First-principles data

MACE-MPA-0 (machine-learned potential) gives S1 Te2 Zn3 [C222, no. 21] (+1.2% biaxial strain parallel to (001)) an atomic volume of 26.7 Å³ per atom. PET-MAD-S 1.6 (machine-learned potential) gives GaBP2 [P3m1] (+2% uniaxial strain along [0001]) an atomic volume of 15.9 Å³ per atom. PET-OMat-S (machine-learned potential) gives Ge2 Pb3 Te5 [R$\bar{3}$m, no. 166] (+1% biaxial strain parallel to (10$\bar{1}$0)) an atomic volume of 32.3 Å³ per atom. DFT-PBE predicts that ordered Mg$_{0.5}$Zn$_{0.5}$Te [P$\bar{4}$m2, no. 115] has an atomic volume of 31.8 Å³ per atom. SevenNet-l3i5 (machine-learned potential) predicts that rock salt vanadium(III) nitride [Fm$\bar{3}$m, no. 225] has an atomic volume of 8.8 Å³ per atom. Measurements on it find a volume of 8.79 Å³/atom (diffraction). PET-MAD-S 1.6 (machine-learned potential) gives Zn4SeTe3 [R3m] (-0.75% uniaxial strain along [0001]) an atomic volume of 27.0 Å³ per atom. MACE-MPA-0+D3(BJ) (machine-learned potential) gives beta-quartz silicon(IV) oxide an atomic volume of 13.8 Å³ per atom. In experiments on it, the volume is 13.23 Å³/atom (diffraction). PBE+D3(BJ) predicts that ordered Al$_{2}$Se$_{1.5}$Te$_{1.5}$ [P2/m, no. 10] has an atomic volume of 23.7 Å³ per atom.